Mo3TlTe3 (P63/m, hexagonal), -1% biaxial strain in the (10-10) plane
functional: PBEsol
average volume per atom: 25 Å³/atom
observed: unstrained Mo3TlTe3 (P63/m): volume = 25.20 Å³/atom (diffraction)

MnVSi2 (P21, monoclinic), -1.2% uniaxial strain along [010]
functional: MACE-MPA-0 (machine-learned potential)
average volume per atom: 12 Å³/atom

ordered Hf0.2Zr0.4Ti0.4O2 (R-3m, rhombohedral)
functional: MACE-MPA-0 (machine-learned potential)
average volume per atom: 11 Å³/atom

GeSi2P4 (P21/m, monoclinic), +1.2% biaxial strain in the (100) plane
functional: PBEsol
average volume per atom: 22 Å³/atom

In5GaSbAs5 (P3m1)
functional: r²SCAN
average volume per atom: 29 Å³/atom

Li4AgF5 (C2/m, monoclinic)
functional: PBEsol
average volume per atom: 10 Å³/atom

Sr2IrNiO6 (I4/m, tetragonal)
functional: MACE-MPA-0 (machine-learned potential)
average volume per atom: 13 Å³/atom

Cs4BiTaF12 (P-3m1, trigonal), -3% uniaxial strain along [1-100]
functional: SevenNet-0+D3(BJ) (machine-learned potential)
average volume per atom: 22 Å³/atom

fluorite-type cobalt disilicide (Fm-3m, cubic), +3% biaxial strain in the (001) plane
functional: GFN1-xTB (tight binding)
average volume per atom: 14 Å³/atom
observed: unstrained CoSi2 (Fm-3m): volume = 12.87 Å³/atom (diffraction)

cesium tin fluoride (CsSnF3) (Pm-3m, cubic)
functional: LAK
average volume per atom: 22 Å³/atom
observed: CsSnF3 (P21/c): volume = 22.72 Å³/atom (296 K, diffraction)

ordered NiGe0.25Si0.75 (Pm, monoclinic), +0.8% uniaxial strain along [001]
functional: PET-OMat-S (machine-learned potential)
average volume per atom: 13 Å³/atom

Li2Cr2CS (P4mm, tetragonal)
functional: MACE-MPA-0 (machine-learned potential)
average volume per atom: 13 Å³/atom

Sc6GaN7 (Immm, orthorhombic), +1% biaxial strain in the (001) plane
functional: PBEsol
average volume per atom: 11 Å³/atom

ordered Sc0.8Al0.1In0.1N (R-3m, rhombohedral)
functional: PBE
average volume per atom: 11 Å³/atom

NiAuCu2In2 (P-6m2, hexagonal)
functional: PBE
average volume per atom: 17 Å³/atom

Ni3Os (I4/mmm, tetragonal)
functional: PBE
average volume per atom: 12 Å³/atom

BaMnSb2 (I4/mmm, tetragonal), +1.5% uniaxial strain along [110]
functional: PBE
average volume per atom: 31 Å³/atom
observed: unstrained BaMnSb2 (I4/mmm): volume = 31.22 Å³/atom (diffraction)

tin dioxide (SnO2) (C2, monoclinic), -2% biaxial strain in the (001) plane
functional: rigid-ion Morse (force field)
average volume per atom: 32 Å³/atom
observed: unstrained SnO2 (P42/mnm): volume = 11.92 Å³/atom (diffraction)

LiLaNb2O7 (I-4m2, tetragonal)
functional: r²SCAN
average volume per atom: 13 Å³/atom

PdAgCuIn (P3m1)
functional: PET-OMAD-S (machine-learned potential)
average volume per atom: 16 Å³/atom

strontium titanate (SrTiO3) (P4mm, tetragonal)
functional: rigid-ion Morse (force field)
remark: doubtful
average volume per atom: 12 Å³/atom
observed: SrTiO3 (Pm-3m): volume = 11.85 Å³/atom (diffraction)

cubic barium titanate (Pm-3m, cubic), +0.8% biaxial strain in the (110) plane
functional: PBE
average volume per atom: 13 Å³/atom
observed: unstrained BaTiO3 (Pm-3m): volume = 12.89 Å³/atom (diffraction)

La2ScAlO6 (R-3, rhombohedral), +0.5% uniaxial strain along [1-100]
functional: PBEsol
average volume per atom: 12 Å³/atom

MoSn3S8 (R-3m), +2% biaxial strain in the (0001) plane
functional: PET-MAD-S 1.6 (machine-learned potential)
average volume per atom: 24 Å³/atom